Calculated properties

HfNF in F-43m, no. 216
functional: PBEsol
remark: without LO-TO splitting
highest optical phonon frequency at Γ: 540 cm^-1

Y2AlSi2 in Immm
functional: PET-OMat-S (machine-learned potential)
atomic volume: 20.4 Å^3/atom
measured: volume = 20.17 Å³/atom (diffraction)

SnO2 in P63mc, +4.5% biaxial strain in the (0001) plane
functional: PBE+D3(BJ)
cell parameter a: 3.377 angstrom
ρ<sub>calc</sub>: 6.267 g/cm³
avg. NN distance r<sub>NN</sub>: 2.157 angstrom
smallest first-neighbour distance of tin: 2.150 angstrom
d<sub>max</sub> from Sn to its first coordination shell: 2.171 angstrom
out-of-plane strain normal to (0001): -8.159 %
measured: unstrained SnO2 (tetragonal, P42/mnm): density = 7 g/cm³

magnesium metagermanate in C2/m, no. 12, +3% equibiaxial strain in (001), other strain components zero
functional: HSE06@PBE
computed minimum direct energy gap: 4.097 eV
measured: unstrained MgGeO3 (Pbca): optical gap = 5.68 eV (polycrystal, 295 K, diffuse reflectance)

caesium lead bromide in I4/mcm, no. 140
functional: r2SCAN
computed minimum direct energy gap: 2.128 eV

Au<sub>6</sub>InSn in P4/mmm, no. 123
functional: PBE
E<sub>form</sub>: -0.07 eV atom⁻¹

Zn<sub>3</sub>S<sub>2</sub>Se in P3m1, no. 156, ε<sub>biax</sub> = +2.4% in the (0001) plane
functional: PBEsol
elastic strain energy: 10.10 meV per atom
mean in-plane stress σ<sub>∥</sub> (positive = tensile): 3.347 GPa

InGa<sub>4</sub>AlSb<sub>6</sub> in Cm, no. 8, ε<sub>biax</sub> = +3% in the (001) plane
functional: LDA
atomic volume: 29.9 Å^3/atom

TiVO<sub>4</sub> in Imm2, no. 44
functional: r2SCAN
remark: doubtful: differences from other cells or methods may come from unequal k-meshes, smearings or other settings
spin polarization P close to the Fermi level: 99.99 %

yttrium(III) fluoride in Pnma, no. 62
functional: HSE06@PBE
computed band gap: 10.02 eV

Sr2ZrPbO6 in Amm2
functional: MACE-MPA-0 (machine-learned potential)
lowest zone-center optical phonon frequency (negative if imaginary): -31.11 cm^-1

Sc2In2AlN5 in R3m
functional: PBEsol
atomic volume: 11.2 Å^3/atom